{"formula": "Sn3S4Se2", "sg": "C2/m, No. 12", "case": "C2/m ordering, 39% unlike pairs", "xc": "mBJ", "calculated VBM–CBM gap [eV]": 1.42}
{"formula": "Ga2TeSe", "sg": "R3m", "xc": "PBE+D3(BJ)", "C33 [GPa]": 34.40, "C44 [GPa]": 11.89}
{"formula": "CoPd2Si6", "sg": "Immm", "xc": "DFT (PBE)", "density ρ [g/cm3]": 5.392, "average nearest-neighbor distance [Å]": 2.372, "a [Å]": 3.907, "b-axis lattice constant [Å]": 5.861, "length of lattice vector c [Å]": 11.84, "average distance from the Pd site to its 8 nearest neighbors [Å]": 2.508}
{"formula": "PdPtAu2", "sg": "P-6m2, No. 187", "xc": "r2SCAN meta-GGA", "calculated VBM–CBM gap [eV]": 0.00}
{"formula": "NbWMo2Se8", "sg": "P3m1", "case": "at 6 GPa", "xc": "PBE+D3(BJ)", "DOS near EF (about ±0.4 eV) [states/eV per atom]": 0.215}
{"formula": "KBSi2O6", "sg": "P212121", "case": "at 4.5 GPa", "xc": "HSE03", "calculated lowest direct bandgap [eV]": 7.528}
{"formula": "AlBP2", "sg": "P-3m1, No. 164", "xc": "PBE+D3(BJ)", "V/N [Å³ per atom]": 15.0}
{"formula": "CaCdI4", "sg": "C2/m, No. 12", "xc": "DFT-LDA", "electron effective mass [m₀]": 0.57}
{"formula": "Nb3VN4", "sg": "P-6m2, No. 187", "xc": "DFT (PBE)", "DOS near EF (about ±0.2 eV) [states/eV per atom]": 0.147}
{"formula": "iron monoantimonide (FeSb)", "sg": "P63/mmc, No. 194", "case": "collinear AFM, moments changing sign from one (10-10) plane to the next", "xc": "LAK", "DOS near EF (about ±0.4 eV) [states/eV per atom]": 0.678, "maximum site-projected spin moment [μ_B]": 2.391}
{"formula": "ordered Sc0.6In0.4N", "sg": "I4/mmm, No. 139", "case": "biaxially strained by -2% in the (001) plane", "xc": "PET-OMat-S (machine-learned potential)", "total energy per atom referenced to zero strain [meV/atom]": 10.79, "mean biaxial stress (tension positive) [GPa]": -7.505}
{"formula": "In2AlAsSb2", "sg": "P3m1, No. 156", "case": "biaxially strained by +3% in the (0001) plane", "xc": "PET-OMat-S (machine-learned potential)", "remark": "without LO-TO splitting", "highest optical phonon frequency at Γ [1/cm]": 293}
{"formula": "RuIr2Co3", "sg": "P3m1, No. 156", "xc": "DFT-LDA", "DOS near EF (about ±0.2 eV) [states/eV per atom]": 1.103, "degree of spin polarisation around EF [%]": -6.26, "maximum site-projected spin moment [μ_B]": 1.688}
{"formula": "tantalum metal (Ta)", "sg": "Fm-3m, No. 225", "xc": "DFT (PBE)", "V/N [Å³ per atom]": 18.8, "measured": "Ta (P-421m): volume = 18.41 Å³/atom (diffraction)"}
{"formula": "CoPtCu6", "sg": "P-6m2, No. 187", "case": "biaxially strained by -0.75% in the (0001) plane", "xc": "DFT (PBE)", "a [Å]": 5.174, "length of lattice vector c [Å]": 4.261, "density ρ [g/cm3]": 10.68, "average nearest-neighbor distance [Å]": 2.561, "shortest Pt nearest-neighbour distance [Å]": 2.587, "first-shell Pt bond distance (max.) [Å]": 2.619}
{"formula": "sodium lanthanum titanate (NaLaTi2O6)", "sg": "Amm2, No. 38", "case": "applied [010]–[001] shear of +1.8%", "xc": "DFT (PBE)", "average nearest-neighbor distance [Å]": 2.048, "shortest Ti nearest-neighbour distance [Å]": 1.865, "first-shell Ti bond distance (max.) [Å]": 2.096}
{"formula": "RuCoAs", "sg": "P4/nmm, No. 129", "xc": "DFT-LDA", "remark": "doubtful", "magnetic moment per atom [μB/atom]": 0.23}
{"formula": "MnFe2Co2", "sg": "Fmmm, No. 69", "case": "biaxially strained by -2% in the (001) plane", "xc": "DFT (PBE)", "DOS near EF (about ±0.2 eV) [states/eV per atom]": 1.338, "degree of spin polarisation around EF [%]": -16.32, "maximum site-projected spin moment [μ_B]": 2.262, "total energy per atom referenced to zero strain [meV/atom]": 11.56, "mean biaxial stress (tension positive) [GPa]": -8.674}
{"formula": "Ca3VO4", "sg": "Pm-3m, No. 221", "xc": "RPBE+U", "V/N [Å³ per atom]": 13.7}
{"formula": "Pb2TiSnO6", "sg": "Fm-3m, No. 225", "xc": "HSEsol", "calculated VBM–CBM gap [eV]": 4.10}
{"formula": "PbPt2S2Te", "sg": "P-4m2", "case": "-0.8% biaxial strain in the (100) plane", "xc": "DFT (PBE)", "length of lattice vector c [Å]": 22.80, "density ρ [g/cm3]": 8.801, "average nearest-neighbor distance [Å]": 2.475, "shortest Te nearest-neighbour distance [Å]": 2.567, "first-shell Te bond distance (max.) [Å]": 2.569, "lattice strain perpendicular to the (100) planes [%]": 0.435}
{"formula": "HfMo2N3", "sg": "P-3m1, No. 164", "xc": "SevenNet-l3i5 (machine-learned potential)", "V/N [Å³ per atom]": 10.9}
{"formula": "Pt3S2Se4", "sg": "C2/m, No. 12", "case": "under biaxial strain of -2.4% in the (001) plane, other dimensions fixed", "xc": "PBE+D3(BJ)", "average nearest-neighbor distance [Å]": 2.434, "shortest S nearest-neighbour distance [Å]": 2.387, "first-shell S bond distance (max.) [Å]": 2.390}
{"formula": "ordered InP0.5Sb0.5", "sg": "P3m1, No. 156", "xc": "DFT (PBEsol)", "min. optical phonon freq. at Γ (imag. as negative) [1/cm]": 23.91}